First-principles data

formula  symmetry  case  theory  remark  calculated direct band gap [eV]  measured
matlockite (PbFCl)  P4/nmm  -  LDA+SOC  -  3.049  band gap 5.2 eV (single crystal, reflection spectroscopy)
HfSnS4  P-3m1  -0.8% uniaxial strain parallel to [11-20]  HSE06@PBE  -  2.565  -
ordered Ba0.5Sr0.5TiO3  Pm  -3% uniaxial strain parallel to [100]  hybrid DFT (HSE06)  -  3.881  Ba0.5Sr0.5TiO3 (alloy, Pm-3m): smallest direct gap 3.96 eV (film, optical transmittance)
Pb6SnSe7  I4/mmm  +1% uniaxial strain along [001]  DFT-LDA  doubtful: the gap is so narrow that the bands may be crossed or inverted  0.114  -
TiSO5  Pnma  -  r²SCAN+D3(BJ)  -  2.525  -
Sr2SnZrO6  P4/mmm  -  hybrid DFT (HSE06)  -  4.441  -
4H-SiC  -  +2% uniaxial strain parallel to [11-20]  revPBE  -  3.330  unstrained SiC (3C, F-43m): smallest direct gap 6.0 eV (298 K)
TiOF2  P4/mmm  at 4.5 GPa  DFT-LDA  -  2.051  -